Q: What does rev-vdW-DF2 give for PdPtTe2 in No. 160?
A: The a-axis lattice constant is 4.002 Å and the c is 19.90 Å.

As measured, Hg6Si2O7 (C2/m) has a = 11.755, b = 7.678, c = 5.991 Å (single crystal, single-crystal X-ray diffraction, on the paper's own axes).
Q: What does DFT (PBEsol) give for Hg6Si2O7 in No. 12?
A: The a-axis lattice constant is 11.84 Å, the b-axis length is 7.597 Å and the c is 6.025 Å.

Q: What does DFT (PBEsol) give for GaAlInP3 in No. 156?
A: The a-axis lattice constant is 3.956 Å, the c is 9.705 Å, the theoretical density is 3.844 g cm⁻³, the mean distance to the closest neighbouring atom is 2.385 Å and the closest atom–atom distance is 2.346 Å.

Q: What does DFT (r2SCAN) give for TaVO5 in No. 11?
A: The a-axis lattice constant is 3.930 Å, the b-axis length is 3.714 Å, the c is 12.36 Å, the theoretical density is 5.741 g cm⁻³, the mean distance to the closest neighbouring atom is 1.784 Å and the cell angle beta (conventional cell) is 90.14 °.

Task: estimate the DFT (PBE) result for Zn2SeTe in P3m1.
Answer: a-axis lattice constant 4.212 Å, c 6.915 Å, theoretical density 5.273 g cm⁻³, mean distance to the closest neighbouring atom 2.536 Å and closest atom–atom distance 2.486 Å

Task: estimate the DFT (PBEsol) result for Cd substituting for In in In2PAs in P-4m2 (25% Cd).
Answer: a-axis lattice constant 4.186 Å, c 6.054 Å, average nearest-neighbor distance at the 4-coordinate dopant site 2.580 Å and volume change per atom -0.969 %

Q: What does DFT (PBEsol) give for ordered Ga0.6Al0.4P0.6As0.4 in No. 8?
A: The a-axis lattice constant is 6.782 Å, the b-axis length is 3.915 Å and the c is 16.14 Å.

Task: estimate the PBE+D3(BJ) result for the point defect Cl_S (site 1 of 2) in ReSSe in No. 2 (with 8.33% chlorine).
Answer: a-axis lattice constant 6.475 Å, b-axis length 6.587 Å, c 6.945 Å, average nearest-neighbor distance at the 3-coordinate dopant site 2.562 Å and volume change per atom 0.485 %

Q: What does DFT (LDA) give for In substituting for Ti in TiO2 in I4/mmm (8.33% In)?
A: The a-axis lattice constant is 8.643 Å, the c is 3.774 Å, the average nearest-neighbor distance at the 4-coordinate dopant site is 2.019 Å and the volume change per atom is 2.354 %.

Measurements on PtSe2 (P-3m1) find a = 3.728, c = 5.081 Å (1T).
Q: What does PBE+D3(BJ) give for 1T-PtSe2 in No. 164?
A: The a-axis lattice constant is 3.770 Å and the c is 4.833 Å.

Q: What does DFT (PBE) give for the point defect Bi_Si (site 1 of 2) in Pd6GeSi2 in No. 143 (on 1 of 6 sublattice sites)?
A: The a-axis lattice constant is 6.759 Å, the c is 3.482 Å, the average nearest-neighbor distance at the 9-coordinate dopant site is 2.799 Å and the volume change per atom is 3.680 %.

Task: estimate the DFT (r2SCAN) result for the point defect Mg_Na in NaAlSi in No. 129 (with 25% magnesium).
Answer: a-axis lattice constant 4.119 Å, c 6.995 Å, average nearest-neighbor distance at the 13-coordinate dopant site 3.248 Å and volume change per atom -3.796 %

Experimentally, GeO2 (P41212) has a = 4.99, c = 7.06 Å (α-cristobalite type). Experimentally, GeO2 (tetragonal, P42/mnm) has a density of 6.239 g/cm³ (298 K).
Task: estimate the DFT (PBE) result for α-cristobalite GeO2 in P41212.
Answer: a-axis lattice constant 5.078 Å, c 7.313 Å, theoretical density 3.684 g cm⁻³, mean distance to the closest neighbouring atom 1.779 Å and closest atom–atom distance 1.779 Å

Task: estimate the rev-vdW-DF2 result for CuSn3O4 in No. 99.
Answer: a-axis lattice constant 3.844 Å and c 9.072 Å

As measured, PtAl (P213) has a = 4.855 Å (B20) and a density of 12.8 g/cm³ (X-ray).
Q: What does DFT (PBE) give for FeSi-type PtAl?
A: The a-axis lattice constant is 4.914 Å, the theoretical density is 12.43 g cm⁻³, the mean distance to the closest neighbouring atom is 2.622 Å and the closest atom–atom distance is 2.622 Å.

Measurements on SrCo2As2 (I4/mmm) find a = 3.935, c = 11.83 Å.
Q: What does DFT (PBEsol) give for SrCo2As2 in I4/mmm?
A: The a-axis lattice constant is 3.909 Å and the c is 11.43 Å.

Task: estimate the DFT (PBE) result for CoNiSi in F-43m.
Answer: a-axis lattice constant 5.362 Å, theoretical density 6.280 g cm⁻³, mean distance to the closest neighbouring atom 2.322 Å and closest atom–atom distance 2.322 Å

Task: estimate the DFT (PBE) result for Ga2PSb in R3m.
Answer: a-axis lattice constant 4.146 Å, c 20.39 Å, theoretical density 4.795 g cm⁻³, mean distance to the closest neighbouring atom 2.465 Å and closest atom–atom distance 2.380 Å

Q: What does rev-vdW-DF2 give for N substituting for S in ZrPtSSe3 in P3m1 (1 in 4)?
A: The a-axis lattice constant is 3.675 Å, the c is 11.13 Å, the average nearest-neighbor distance at the 3-coordinate dopant site is 2.169 Å and the volume change per atom is -2.347 %.

Task: estimate the DFT (PBEsol) result for the point defect Al_Sn in ordered Sn0.125Si0.375Ge0.5 in No. 160 (on 1 of 4 sublattice sites).
Answer: a-axis lattice constant 3.988 Å, c 39.64 Å, average nearest-neighbor distance at the 4-coordinate dopant site 2.445 Å and volume change per atom -1.425 %

Task: estimate the DFT (r2SCAN) result for ThCoSn in No. 189.
Answer: a-axis lattice constant 7.340 Å and c 4.051 Å

Q: What does DFT (PBE) give for YMn2O4 in No. 15 (remark: not the ground state)?
A: The a-axis lattice constant is 8.909 Å, the b-axis length is 8.712 Å, the c is 6.366 Å and the cell angle beta (conventional cell) is 131.8 °.

Task: estimate the DFT (PBEsol) result for the point defect O_N in delta′-Ti2N (on 1 of 10 sublattice sites).
Answer: a-axis lattice constant 4.108 Å, c 8.755 Å, average nearest-neighbor distance at the 6-coordinate dopant site 2.067 Å and volume change per atom -0.182 %

Task: estimate the DFT (PBEsol) result for ordered PbHf0.5Ti0.5O3 in No. 99.
Answer: a-axis lattice constant 5.623 Å and c 4.193 Å

Q: What does DFT (PBEsol) give for the point defect In_Cd (site 2 of 2) in CdZn2O3 in No. 156 (on 1 of 6 sublattice sites)?
A: The a-axis lattice constant is 3.311 Å, the c is 16.63 Å, the average nearest-neighbor distance at the 4-coordinate dopant site is 2.066 Å and the volume change per atom is -0.105 %.

Q: What does DFT (PBEsol) give for ScTaGe2Te2 in No. 99?
A: The a-axis lattice constant is 3.811 Å and the c is 8.348 Å.

Experiment gives AuSn4 (Ccce) a = 6.547, b = 11.757, c = 6.496 Å (X-ray diffraction, on the paper's own axes). Experiment gives AuSn4 (Aea2) a density of 8.931 g/cm³ (297.8 K, specific gravity of alloy at this composition).
Task: estimate the DFT (PBE) result for eta-AuSn4 in Ccce.
Answer: a-axis lattice constant 6.597 Å, b-axis length 11.97 Å, c 6.643 Å, theoretical density 8.505 g cm⁻³, mean distance to the closest neighbouring atom 2.910 Å and closest atom–atom distance 2.910 Å

Q: What does DFT (PBEsol) give for CGeSi14 in No. 115?
A: The a-axis lattice constant is 7.516 Å and the c is 5.285 Å.

Q: What does DFT (PBEsol) give for BaSrPb2O6 in Imm2?
A: The a-axis lattice constant is 5.977 Å, the b-axis length is 8.431 Å, the c is 6.035 Å, the theoretical density is 8.031 g cm⁻³, the mean distance to the closest neighbouring atom is 2.246 Å and the average nearest-neighbor distance around Pb (CN = 6) is 2.171 Å.

Q: What does DFT (PBEsol) give for the point defect Pb_Tl in Tl2SiF6 in No. 225 (on 1 of 8 sublattice sites)?
A: The a-axis lattice constant is 8.494 Å, the average nearest-neighbor distance at the 12-coordinate dopant site is 2.991 Å and the volume change per atom is 2.936 %.

Task: estimate the DFT (PBEsol) result for the point defect La_Sr in SrIr2 in No. 141 (-1% equibiaxial strain parallel to (001), La doping level 12.5%).
Answer: a-axis lattice constant 5.354 Å, c 7.748 Å, average nearest-neighbor distance at the 16-coordinate dopant site 3.178 Å and volume change per atom 0.103 %

Q: What does DFT (PBE) give for the point defect S_N (site 2 of 4) in ordered Mg0.5Zn0.5SiN2 in No. 4 (on 1 of 16 sublattice sites)?
A: The a-axis lattice constant is 5.409 Å, the b-axis length is 5.137 Å, the c is 6.474 Å, the average nearest-neighbor distance at the 2-coordinate dopant site is 2.220 Å and the volume change per atom is 5.053 %.